[DFT-PBE] lautite (CuAsS): cell length a = 11.43 Å, cell length b = 3.825 Å, lattice parameter c = 5.465 Å [experiment: a = 11.347, b = 3.753, c = 5.453 Å (298 K, diffraction, on the paper's own axes)]